Crystal  Space group  Case  Theory  Mean atomic volume [Å³ per atom]  expt.
CuZn2Mn9O16  C2, no. 5  -  PBE+U  11.4  -
Na6ZnSb2  C2/m, no. 12  -  PET-MAD-S 1.6 (machine-learned potential)  27.6  -
trigonal Te  P3_221, no. 154  -  PET-MAD-S 1.6 (machine-learned potential)  36.4  volume 34.00 Å³/atom (diffraction)
Bi2RuScO6  P4/mmm, no. 123  pressurized to 8 GPa  GGA-PBE  12.5  -
CoFe  C2/m, no. 12  uniaxially strained by +1.5% along [010]  SevenNet-0 (machine-learned potential)  11.5  unstrained CoFe (Pm-3m): volume 11.66 Å³/atom (diffraction)
LiGaS2  R3m  -  revPBE+D3(BJ)  19.0  LiGaS2 (Pna21): volume 20.01 Å³/atom (diffraction)
CaCdLi10  P6/mmm, no. 191  -  GGA-PBE  22.2  -
CdZn3STe3  Pm, no. 6  under biaxial strain of -1% in the (001) plane  GGA-PBE  28.2  -
Sn4Ge3C  Pm, no. 6  -  GGA-PBE  26.3  -
PdPtTe2  P-3m1, no. 164  uniaxially strained by -1.2% along [1-100]  GGA-PBEsol  21.1  -
CdZnO2  R3m  -  revTPSS  14.2  -
HoNi4In4Ga4  I4/mmm, no. 139  -  GGA-PBE  17.1  -